C4H2O4N2 (P21/c): theory against experiment

Volume. Calculations give 9.653 Å³/atom with r²SCAN+D3(BJ)-ATM, 9.579 Å³/atom with r²SCAN+D3(BJ), 9.44 Å³/atom with r²SCAN+rVV10 and 9.728 Å³/atom with rVV10. Experiment gives 10.12 Å³/atom (293 K, diffraction).